| formula | space group | system | experiment | method | result |
|---|---|---|---|---|---|
| MgTeO3·6H2O | R3 | - | - | DD-r2SCANH with spin-orbit coupling | energy by which the lowest direct gap exceeds the band gap with the DD-r2SCANH functional 0.04 eV |
| B₂CuLiSe₄ | #7 | - | - | HSE | calculated energy band gap 3.0 eV |
| AlCoF₆ | #2 | - | - | r2SCAN+U | crystallographic density D_x 3.71 g/cm³; energy above the convex hull of competing phases 21 meV/atom |
| In₂NaRbTe₄ | #125 | - | - | r²SCAN | crystallographic density D_x 5.07 g/cm³; energy above the convex hull of competing phases 18 meV/atom; cohesive energy 2.77 eV/atom |
| ISTl₃ | #12 | - | - | rev-vdW-DF2 | crystallographic density D_x 7.55 g/cm³ |
| F₆K₂V | #139 | - | - | r²SCAN | cell volume per atom 15 Å^3/atom |
| CoCs₂O₄Si | #82 | - | - | GGA-PBE | largest atom-resolved magnetic moment 2.36 μ_B; saturation magnetic polarisation J_s 0.00 T; energetic preference for ferromagnetism over the lowest-lying alternative ordering -2 meV per magnetic atom |
| GeAsSe | Pnna | - | volume = 24.94 Å³/atom (diffraction) | r2SCAN+rVV10 | cell volume per atom 26 Å^3/atom |
| B₂MnO₄ | #4 | double counting: following, kelvin: 600 | - | PBEsol+DMFT at 600 K, paramagnetic | DMFT band gap in the paramagnetic phase 5.8 eV; largest screened local moment along one axis from paramagnetic DMFT 4.9 μ_B; largest instantaneous local magnetic moment along one axis from DMFT 4.89 μ_B |
| Cl₃NbS | #15 | - | - | r2SCAN+rVV10 | crystallographic density D_x 3.14 g/cm³; energy above the convex hull of competing phases 21 meV/atom; cohesive energy 4.19 eV/atom |
| CrF₃Rb | #63 | - | - | r2SCAN+U | calculated min. direct gap 1.98 eV |
| CrO₃Y | #62 | - | - | r²SCAN | cell volume per atom 11 Å^3/atom |